Task: estimate the r2SCAN0 result for full-Heusler Ni2ZrSn.
Answer: Debye temperature T_D 357 K
When it is measured, the Debye temperature is 318 K (calorimetric, low-temperature specific heat).

Task: estimate the r2SCANh result for monoclinic cesium dihydrogen phosphate (P21/m).
Answer: Debye temperature T_D 247 K

Task: estimate the r2SCAN0 result for rhombohedral Bi2Se3 (R-3m).
Answer: Debye temperature T_D 153 K
In experiments on Bi2Se3 (R-3m), the Debye temperature is 182 K (calorimetric, low-temperature specific heat).

Task: estimate the B3LYP result for indium antimonide-I.
Answer: Debye temperature T_D 204 K
As measured, it has a Debye temperature of 200 K (zincblende, from elastic constants).

Task: estimate the B3LYP result for γ-Si3N4 (Fd-3m).
Answer: Debye temperature T_D 1326 K
In the lab, Si3N4 (phase not stated) shows a Debye temperature of 1150 K.

Task: estimate the HSE06+D3 result for Ti3SiC2 (titanium silicon carbide) (P63/mmc).
Answer: Debye temperature T_D 891 K
Experimentally, it has a Debye temperature of 663 K (312 MAX phase, calorimetric).

Task: estimate the B3LYP result for sperrylite (platinum diarsenide).
Answer: Debye temperature T_D 374 K
In experiments on it, the Debye temperature is 325 K (approximate).

Task: estimate the PBE0 result for YB6 (yttrium hexaboride) (Pm-3m).
Answer: Debye temperature T_D 704 K
In experiments on it, the Debye temperature is 706 K (CaB6-type cubic, single crystal, calorimetric, low-temperature specific heat).

Task: estimate the B3LYP result for EuAuSb (P63/mmc).
Answer: Debye temperature T_D 172 K

Task: estimate the HSE06+D3 result for rocksalt hafnium nitride.
Answer: Debye temperature T_D 530 K
When it is measured, the Debye temperature is 421 K (calorimetric).

Task: estimate the hybrid DFT (HSE06) result for YNiGe3 (Cmmm).
Answer: Debye temperature T_D 410 K
In the lab, it shows a Debye temperature of 236 K (from the heat capacity, on a single crystal).

Q: What does r2SCAN0 give for B1 potassium bromide?
A: The Debye temperature T_D is 179 K.
Measurements on it find a Debye temperature of 174 K (calorimetric, limit T to 0 K).

Task: estimate the B3LYP result for half-Heusler titanium nickel tin.
Answer: Debye temperature T_D 395 K
In experiments on TiNiSn (F-43m), the Debye temperature is 417 K (calorimetric, low-temperature specific heat).

Task: estimate the hybrid DFT (HSE06) result for α-alumina.
Answer: Debye temperature T_D 1037 K
As measured, Al2O3 (R-3c) has a Debye temperature of 1041 K (sapphire, single crystal).

Task: estimate the HSE06+D3 result for rocksalt vanadium monoxide.
Answer: Debye temperature T_D 686 K
Experiment gives it a Debye temperature of 614 K.

Task: estimate the hybrid DFT (HSE06) result for orthorhombic divanadium carbide.
Answer: Debye temperature T_D 730 K
Experimentally, V2C (phase not stated) has a Debye temperature of 490 K (calorimetric, low-temperature specific heat).

Q: What does r2SCAN0 give for rock-salt SmS (Fm-3m) (4f electrons in the valence)?
A: The Debye temperature T_D is 280 K.
In experiments on it, the Debye temperature is 247 K (black, single crystal, calorimetric, thermal relaxation calorimetry).

Q: What does HSEsol give for Ni3TeO6 (nickel orthotellurate) (R3)?
A: The Debye temperature T_D is 577 K.

Q: What does HSE06+D3 give for CeNi2Al3 (P6/mmm)?
A: The Debye temperature T_D is 473 K.

Task: estimate the r2SCANh result for gamma-copper(I) iodide.
Answer: Debye temperature T_D 181 K
Measurements on it find a Debye temperature of 181 K (zincblende).

Task: estimate the hybrid DFT (HSE06) result for Lu (lutetium) (P63/mmc).
Answer: Debye temperature T_D 209 K
Experimentally, it has a Debye temperature of 183.2 K (0 K, calorimetric).

Q: What does HSEsol give for alpha-Bi2O3 (P21/c)?
A: The Debye temperature T_D is 242 K.
Experimentally, it has a Debye temperature of 316 K (α).

Task: estimate the r2SCANh result for spinel CuRh2S4 (Fd-3m).
Answer: Debye temperature T_D 309 K

Task: estimate the HSE06+D3 result for LaTe3 (Cmcm).
Answer: Debye temperature T_D 225 K
In the lab, it shows a Debye temperature of 180.4 K (single crystal, calorimetric, relaxation calorimetry).

Task: estimate the HSE06+D3 result for zinc-blende GaAs (F-43m).
Answer: Debye temperature T_D 356 K
In the lab, it shows a Debye temperature of 344 K (cubic).

Q: What does r2SCAN0 give for zinc-blende HgSe (F-43m)?
A: The Debye temperature T_D is 155 K.
Experimentally, HgSe (F-43m) has a Debye temperature of 151 K (from elastic constants, 10 MHz pulse-echo elastic constants).

Task: estimate the hybrid DFT (HSE06) result for wurtzite BeO (P63mc).
Answer: Debye temperature T_D 1283 K
Experiment gives it a Debye temperature of 1261.8 K (wurtzite, 298 K, from elastic constants, Hill average of single-crystal constants, ultrasonic pulse).

Q: What does r2SCAN0 give for CsCl-type cesium bromide?
A: The Debye temperature T_D is 142 K.
Experimentally, it has a Debye temperature of 149.5 K (CsCl structure, from elastic constants, near 0 K).

Q: What does r2SCANh give for monoclinic gallium telluride?
A: The Debye temperature T_D is 151 K.
Experiment gives it a Debye temperature of 158 K (monoclinic).

Task: estimate the r2SCAN0 result for rocksalt yttrium monosulfide (Fm-3m).
Answer: Debye temperature T_D 367 K
When YS (Fm-3m) is measured, the Debye temperature is 358 K (single crystal, calorimetric, low-temperature specific heat).

Task: estimate the HSEsol result for chromium aluminum carbide MAX phase (P63/mmc).
Answer: Debye temperature T_D 707 K
Experiment gives it a Debye temperature of 673 K (polycrystal, calorimetric, low-temperature heat capacity).

Task: estimate the HSE06+D3 result for LiCa3OsO6 (R-3c).
Answer: Debye temperature T_D 519 K